[LDA] InTe in R3m: computed smallest direct gap = 0.153 eV; vs measured: InTe (I4/mcm): band gap = 0.22 eV (polycrystal, optical absorption)
[PBEsol] K3TaO8 in I-42m, +0.8% biaxial strain in the (001) plane: computed smallest direct gap = 3.328 eV
[PBEsol] tetragonal Na3AgO3 in P4_2/mnm, #136: computed smallest direct gap = 1.548 eV
[GW (G0W0 from PBE)] AlVO4 in I-4m2: computed smallest direct gap = 1.870 eV